Computed values

[HSE06] Nb5In2 (100) surface (#12), 14.9 Å film: workfunction = 3.68 eV
[MVS] FeN4 (110) surface (#2), 3.6 Å film: workfunction = 4.85 eV
[rMS-RPBEl] Ca2Ag3In2 (100) surface (#12), 10.2 Å film: workfunction = 3.17 eV
[PBEsol] BaSrCuGe, thin film exposing the (11-20) face, about 9 Å thick (on the ordered crystal's own axes): workfunction = 2.68 eV
[r2SCAN] CoNi (001) surface (#12), 15.1 Å film: workfunction = 4.82 eV
[r2SCAN] VRh8 (110) surface (#139), 11.3 Å film: workfunction = 4.83 eV
[PBEsol] RhPt3In (001) surface (#63), 7.9 Å film: workfunction = 5.15 eV
[BLYP] Co8Al (100) surface (#139), 11.1 Å film: workfunction = 3.64 eV
[PBEsol+SOC] La6CSb2, thin film exposing the (111) face, about 12 Å thick (on the ordered crystal's own axes), with Y for the outermost La: workfunction = 3.49 eV
[r2SCAN] Y2RhSn (010) surface (#11), 3.9 Å film: workfunction = 3.59 eV
[PBEsol] Sc2Se (10-10) surface (#194), 9.2 Å film: workfunction = 2.93 eV
[r2SCAN+SOC] Mg5Pd (P4/mmm), (101) surface, 12.4 Å film: workfunction = 3.59 eV
[r2SCAN+SOC] LaYS2 (R-3m), (11-20) surface, 7.9 Å film: workfunction = 2.36 eV
[SCAN+rVV10] Li2CuSn2, thin film exposing the (001) face, about 10 Å thick, with In for the outermost Li: workfunction = 4.41 eV
[HSE06] Rh2Sn (110) surface (#62), 8.4 Å film: workfunction = 4.38 eV
[HSE06] Sr2Sn2Bi (Cmmm), (110) surface, 8.7 Å film: workfunction = 3.32 eV
[HSE06] Ta3Nb2W5 (110) surface (#10), 4.7 Å film: workfunction = 4.00 eV
[PBEsol] Nb5W4 (100) surface (#139), 9.7 Å film: workfunction = 4.10 eV
[vdW-DF-cx] rock-salt InSe (001) surface (#225), 17.4 Å film: workfunction = 4.37 eV; vs experimental value: InSe (R3m): work function 4.5 eV ((001) face, XPS secondary-electron cutoff)
[r2SCAN+SOC] Rh3Si (101) surface (#140), 4.3 Å film: workfunction = 4.91 eV
[HISS] TaNi4Ga (100) surface (#12), 4.2 Å film (remark: doubtful: the k-mesh, or the interpolation on it, may be too coarse): workfunction = 4.49 eV
[vdW-DF3-opt2] Cs3Rb3Bi2, thin film exposing the (11-20) face, about 10 Å thick, with K for the outermost Cs: workfunction = 2.81 eV
[HSE06] FeCo4 (110) surface (#87), 8.8 Å film: workfunction = 4.04 eV
[WC] Au6Cu5In, thin film exposing the (001) face, about 13 Å thick ({110} on the underlying cubic axes), with Pt for the outermost Au: workfunction = 5.04 eV
[PBEsol] Ba2Pd6CuP (11-20) surface (#166), 6.8 Å film: workfunction = 3.48 eV
[r2SCAN] TiPt2Al, thin film exposing the (110) face, about 8 Å thick, with In for the outermost Al (remark: doubtful): workfunction = 4.39 eV
[SG4] YCoGe2 (100) surface (#63), 8.2 Å film: workfunction = 3.70 eV
[HSE06] Zr5In3, thin film exposing the (110) face, about 8 Å thick ({101} on the underlying tetragonal axes): workfunction = 4.20 eV
[r2SCAN] Ti3GeC (Cmcm), (110) surface, 6.0 Å film: workfunction = 3.47 eV
[HSE06] HfTa2C2 (010) surface (#71), 8.6 Å film: workfunction = 3.69 eV
[PBEsol] SrSn2Ge2 (P-3m1), (11-20) surface, 9.6 Å film: workfunction = 3.83 eV
[r2SCAN+SOC] Ta2AgAl3 (P63/mmc), (10-10) surface, 9.0 Å film: workfunction = 4.31 eV